Simulation summary

Compound, Space group, System, expt., Method, Remark, ΔHf [eV per atom]
Na3LiSb2Nb2O12, R3, -, -, PBE, -, -2.0
trigonal ordered Sn0.25Si0.25Ge0.5, P3m1, -, -, PET-OMAD-S (machine-learned potential), -, 0.1
trigonal In2GaAl3N6, P31m, -, -, SevenNet-0 (machine-learned potential), -, -0.7
BaAu5, P6/mmm, -, -, PET-OMAD-S (machine-learned potential), -, -0.3
trigonal YMoSe3, P3m1, "2D sheet, 1L", -, PET-OMat-S (machine-learned potential), doubtful: it includes the strain energy of another functional's geometry, -0.8
rhombohedral ZnSnAsSb, R3m, -, -, rev-vdW-DF2, doubtful: it includes the strain energy of another functional's geometry, 0.0
ilmenite NaSbO3, R-3, -, -, RPBE, -, -1.5
rhombohedral ordered Mg0.5Zn0.5O, R-3m, -, -, SevenNet-l3i5+D3(BJ) (machine-learned potential), -, -2.1
monoclinic Bi2SbGaTe6, Cm, "2D sheet, 1L", -, LDA, doubtful: it includes the strain energy of another functional's geometry, -0.1
cubic ordered Sn0.75Si0.25C, P-43m, -, -, r2SCAN, -, 0.5
CsRbZn2Br6, P-6m2, -, -, RPBE, -, -1.5
monoclinic ZrVNi4, C2/m, -, -, LDA, doubtful: it includes the strain energy of another functional's geometry, -0.3
SnGeS2Se2, Pm, -, -, rev-vdW-DF2, -, -0.3
monoclinic NbAsP, C2/m, -, -, PBEsol, doubtful: it includes the strain energy of another functional's geometry, -0.7
trigonal ordered GaTe0.25Se0.25S0.5, P3m1, -, -, PBEsol+D3(BJ), -, -0.5
tetragonal ordered Al0.25In0.5Ga0.25P, P-42m, -, -, PET-OMat-S+D3(BJ) (machine-learned potential), -, -0.3
monoclinic Sn3S4Se2, C2/m, "2D sheet, 1L", -, vdW-DF-C09, -, -0.4
hexagonal Na2CO3, -, -, Na2CO3 (α): formation enthalpy = -1130.7 kJ/mol (298 K), PBE, -, -1.7
hexagonal VNbC2, P-6m2, -, -, PBEsol, -, -0.4
monoclinic ordered Zr0.5Ti0.5O2, Pc, -, "ZrTiO4 (alloy, Pbcn): formation enthalpy = -2024 kJ/mol (298 K, oxide-melt solution calorimetry)", PBE, -, -3.2
cubic Mg2SiO4, Fd-3m, -, "formation enthalpy = -2133 kJ/mol (γ, 298 K)", PBEsol, -, -2.8
orthorhombic ordered Si0.5Ge0.5, Pmma, -, -, PBE, -, 0.0
cubic NiRu3Si8, Pm-3m, -, -, PBEsol, -, -0.4
monoclinic ordered MgSn0.5Si0.5O3, Cc, -, -, SevenNet-l3i5 (machine-learned potential), -, -2.3
B20 OsSi, -, -, "formation enthalpy = -65.2 kJ/mol, or -0.338 eV/atom (298 K)", PBEsol, doubtful: it includes the strain energy of another functional's geometry, -0.4
monoclinic Sn3S2Se4, Cm, -, -, SevenNet-l3i5+D3(BJ) (machine-learned potential), -, -0.4
Sn2Si3CGe4, Cm, -, -, PBE, -, 0.3
monoclinic GaAl5As5P, Pm, -, -, PET-OMAD-S (machine-learned potential), -, -0.4
trigonal Cs3Cd2PbF9, P-3m1, -, -, PBEsol, -, -2.5
rhombohedral WMoN, R3m, -, -, PBEsol, -, -0.3
karrooite (MgTi2O5), -, -, "formation enthalpy = -3.249 eV/atom (powder, 298 K, quoted from thermochemical tables)", PBE, doubtful: it includes the strain energy of another functional's geometry, -3.0
monoclinic SnPbSi4C3Ge3, Cm, -, -, PBEsol, -, 0.4